According to DFT-HSE06, ordered Ti3Te0.5Se0.5 (Pm-3, cubic) has a mean atomic volume of 16.4 Å3/atom.
At the MACE-MPA-0 (machine-learned potential) level, NbCr2W2 (Cm, monoclinic) shows a mean atomic volume of 14.8 Å3/atom.
At the r2SCAN+rVV10 level, YNi2Ge (P63/mmc, hexagonal) shows a mean atomic volume of 16.0 Å3/atom.
At the PET-OMat-S (machine-learned potential) level, MgInVCl6 (P312) shows a mean atomic volume of 27.8 Å3/atom.
At the bond-order (force field) level, ZnTe (zinc telluride) (Pmmn, orthorhombic) shows a mean atomic volume of 30.8 Å3/atom. When ZnTe (F-43m) is measured, the volume is 28.22 Å³/atom (diffraction).
At the r2SCAN+SOC level, NbAsSe (Immm, orthorhombic) shows a mean atomic volume of 19.0 Å3/atom.
At the DFT-r2SCAN level, Ga6Al2P4Sb3As (Cm) shows a mean atomic volume of 23.6 Å3/atom.
According to EAM (force field), Fe3Co2Pt (P-3m1, trigonal) has a mean atomic volume of 11.5 Å3/atom.
At the HSE06+D3 level, LuSbI6 (C2, monoclinic) shows a mean atomic volume of 43.9 Å3/atom.
According to DFT (LDA), CrCl2I (Cmcm, orthorhombic) (remark: not the ground state) has a mean atomic volume of 25.4 Å3/atom.
At the r2SCAN+rVV10 level, LaNi4Si2 (I4/mcm, tetragonal) shows a mean atomic volume of 13.8 Å3/atom.
At the DFT-HSE06 level, SrCaMgPBi (Cmc21, orthorhombic) shows a mean atomic volume of 29.3 Å3/atom.